DFT results

As$_2$F$_6$Mg$_3$O$_6$Sb$_2$ (Fmm2)
functional: r2SCAN+rVV10
bulk modulus: 78 GPa

Ca4SnAs4 (P-421c)
functional: r2SCAN
formation energy: -1.09 eV per atom

Hg$_2$Ra$_9$Se$_9$ (I4/mmm)
functional: DD-r2SCANH with r2SCAN's spin-orbit coupling
calculated band gap: 1.93 eV

cubic BaSnO3 (Pm-3m)
functional: TASK
calculated band gap: 2.31 eV
measured: band gap = 3.17 eV (cubic perovskite, single crystal, 5 K, optical absorption)

Be$_2$GeP$_4$Sn (I$\bar{4}$)
functional: r2SCAN+rVV10
shear modulus: 62 GPa
Young's modulus: 150 GPa

lithium pertechnetate (F$\bar{4}$3m)
functional: HSE06
calculated least direct gap: 5.22 eV

CdLi$_2$Se$_4$Sn (I$\bar{4}$2m)
functional: HSE06
calculated least direct gap: 2.21 eV
calculated band gap with spin-orbit coupling: 2.07 eV
measured: CdLi2Se4Sn (Pna21): band gap = 2.2 eV (powder, diffuse reflectance)

GaRhSc$_2$ (Fm$\bar{3}$m)
functional: r2SCAN
volume: 17.7 Å³ per atom

hexagonal ε-niobium nitride, (20$\bar{2}$1) facet
functional: r2SCAN
surface energy: 1.56 J/m²

InKS$_2$ (I4/mcm)
functional: HSE06+D3
magnetic moment: 0.00 μB per atom

Ir$_2$Os$_2$SiTi$_3$ (Pn$\bar{3}$m)
functional: r2SCAN
volume: 14.2 Å³ per atom

Cu8P2S5 (Pmn21)
functional: r2SCAN
volume: 15.3 Å³ per atom

Cl$_6$Li$_2$Ti (R$\bar{3}$)
functional: r2SCAN+rVV10
formation energy: -2.00 eV per atom

B$_{37}$N$_{35}$ (P3m1)
functional: r2SCAN
formation energy: -1.28 eV per atom

Ni$_8$Sb$_{11}$Te$_5$ (R3)
functional: r2SCAN
density: 8.09 g/cm³
energy above competing phases: 36 meV/atom
cohesive energy: 3.37 eV/atom
states at Fermi level: 0.41 per eV per atom

CaV2O6 (I4/mmm)
functional: r2SCAN+rVV10
formation energy: -2.72 eV per atom
measured: CaV2O6 (C2/m): formation enthalpy = -2329 kJ/mol (298 K, Kubaschewski's thermochemical tables)